* 3R-MoSe2 (space group No. 160): r²SCAN+rVV10 directionally averaged hole effective mass (harmonic mean) 0.910 m0 [experimental value: MoSe2 (phase not stated): hole mass 0.75 m_e (monolayer, spin-resolved, heavier of two spin-split valence bands)]
* TbAs (space group Fm-3m), -0.5% uniaxial strain along [110]: r²SCAN (remark: doubtful: the cell isn't fully relaxed) electronic DOS in a window of about ±0.2 eV centered on the Fermi energy 0.061 states/eV per atom, spin polarization P close to the Fermi level 60.58 %, largest local spin magnetic moment μ_spin 5.829 Bohr magnetons, strain-induced change in total energy 1.497 meV/atom, uniaxial stress (tension positive) -1.458 GPa [experimental value: unstrained TbAs (Fm-3m): ordered moment 7.7 μB (powder, for Tb, neutron diffraction)]